* tetragonal WCu₈ in I4/mmm, No. 139: HSE12 calculated energy band gap 0.00 eV
* Sc4SbTe4 in C2/m: DFT-PBEsol mean density of states in a window of roughly ±0.2 eV centred on EF 0.302 states/eV per atom
* La4Ti3O12 in R-3: DFT-HSE06 ΔEf -3.55 eV atom⁻¹
* Fe2Mo in P63/mmc: DFT (LDA) spin polarization near the Fermi level 8.62 %, highest spin moment of any atom 0.905 μB
* Mg3VRh4 in R-3m: SevenNet-0 (machine-learned potential) elastic stiffness coefficient c44 38.81 GPa, isotropic Poisson ratio (VRH) 0.369, longitudinal acoustic velocity (polycrystalline average) 5.516 km/s, speed of sound (shear waves, polycrystal) 2.514 km/s, θD from elastic constants 343.5 K
* orthorhombic Y₃In₂N₅ in Immm, No. 71: DFT-PBEsol ΔEf -1.02 eV atom⁻¹
* LiIBr2 in P63/mmc: PET-MAD-S 1.6+D3(BJ) (machine-learned potential) elastic stiffness coefficient c11 24.77 GPa, elastic stiffness coefficient c12 8.09 GPa, elastic stiffness coefficient c13 10.97 GPa, elastic stiffness coefficient c33 103.5 GPa, elastic stiffness coefficient c44 -3.24 GPa
* trigonal MgHfN₂ in P3m1, No. 156, -1% biaxial strain parallel to (112̄0): r2SCANh calculated energy band gap 3.47 eV
* orthorhombic MgIn₂O₄ in Cmce, No. 64: AM05 mh* (harmonic average over directions) 0.507 m₀
* CsZnP in P-6m2, -1.6% uniaxial strain along [1-100]: DFT-r2SCAN E(ε) − E(0) 2.100 meV atom⁻¹, tension-positive uniaxial stress -1.493 GPa
* monoclinic ordered AuAlSe₀.₅S₁.₅ in C2, No. 5, lattice parameters set to Ag₂Al₂SeS₃ values: DFT-HSE06 effective mass of electrons 0.33 m₀
* monoclinic Ta₂Mo₃ in C2/m, No. 12: SCAN ΔEf -0.11 eV atom⁻¹
* trigonal GeSb₄S₇ in P3̄m1, No. 164, +0.75% biaxial strain parallel to (0001): DFT-HSE06 (remark: doubtful) mh* (harmonic average over directions) 0.517 m₀
* Mn5S6 in P-31c: DFT-PBEsol (remark: not the ground state) mean density of states in a window of roughly ±0.4 eV centred on EF 0.729 states/eV per atom, spin polarization near the Fermi level -26.87 %, highest spin moment of any atom 2.355 μB
* Nb2Co8NiGa in P3m1: PBEsol+DMFT long-time d-shell moment in the paramagnet (maximum over sites) 0.653 μB, maximum equal-time d-shell moment 1.743 μB, quasiparticle mass enhancement 1/Z 1.633
* B20 MnSi, uniaxial strain ∥ [001]: +0.5%: DFT-PBEsol mean density of states in a window of roughly ±0.2 eV centred on EF 0.689 states/eV per atom, spin polarization near the Fermi level -35.55 %, highest spin moment of any atom 0.939 μB, E(ε) − E(0) 0.277 meV atom⁻¹, tension-positive uniaxial stress 1.766 GPa; vs expt.: unstrained MnSi (B20, P213): ordered moment = 0.4 μB (for Mn, approximate, low-temperature helical phase)
* Ca2ScAg4Ge3 in P-4m2: MACE-MPA-0 (machine-learned potential) bulk elastic modulus 57 GPa
* Mn2FeNi2CoAl2 in P-4m2: DFT-r2SCAN (remark: doubtful: the cells may be in different spin or electronic states, so their differences needn't come from the stated change) magnetization M 1.13 μB/atom
* CdI2-type ZrTe₂, under +2.4% shear between [112̄0] and [11̄00]: optPBE-vdW mean density of states in a window of roughly ±0.2 eV centred on EF 0.304 states/eV per atom, average Fermi velocity 4.057 10⁵ m/s, E(ε) − E(0) 1.637 meV atom⁻¹, shear stress 0.662 GPa
* Cu4LiAl in C2/m: DFT-HSE06 mean density of states in a window of roughly ±0.2 eV centred on EF 0.238 states/eV per atom
* monoclinic MgLa₂FeO₆ in C2/m, No. 12, at 6 GPa: optPBE-vdW calculated energy band gap 0.00 eV
* monoclinic Ag₂GaBiGeO₆ in C2, No. 5: DFT (LDA) calculated energy band gap 1.99 eV
* γ-Ti₃O₅ in C2/c, No. 15: PET-MAD-S 1.6 (machine-learned potential) atomic volume 10.6 A^3/atom; vs expt.: volume = 10.68 Å³/atom (300 K, diffraction)
* tetragonal TaPd₂Au in I4/mmm, No. 139: DFT-HSE06 ΔEf -0.42 eV atom⁻¹
* rhombohedral ZrNb₂MoB₄ in R3̄m, No. 166: DFT-PBEsol ΔEf -0.53 eV atom⁻¹
* chalcopyrite CdSnP₂, under +1.8% shear between [110] and [001]: B3LYP calculated energy band gap 1.39 eV; vs expt.: unstrained CdSnP2 (chalcopyrite, I-42d): band gap = 1.17 eV (298 K, direct)
* CuSbS2 in Pnma, at 3 GPa: DFT-HSE06 calculated energy band gap 1.73 eV; vs expt.: CuSbS2 (Pnma) at ambient pressure: band gap = 1.5 eV
* tetragonal SrHg₂Ga₂ in P4/nmm, No. 129, +2% biaxial strain parallel to (110): DFT-r2SCAN E(ε) − E(0) 5.555 meV atom⁻¹, mean biaxial stress (tension positive) 1.812 GPa
* tetragonal ordered TaMn₂Ge₀.₅Si₀.₅ in P4/mmm, No. 123: DFT-PBEsol (remark: doubtful) spin polarization near the Fermi level -22.84 %
* NbW2Co4 in I4mm, on the lattice of NbW2Mo4: DFT-r2SCAN magnetization M 1.23 μB/atom
* CrMoRu6 in P-6m2: DFT-r2SCAN atomic volume 13.5 A^3/atom
* Ca2MgTl4Al2 in P-1, P-1 order with 67% unlike pairs: DFT-PBEsol crystallographic density Dx 7.281 g/cm^3, average distance from each atom to its closest neighbor 2.923 Å, a-axis lattice constant 6.103 Å, lattice parameter b 8.483 Å, lattice parameter c 9.284 Å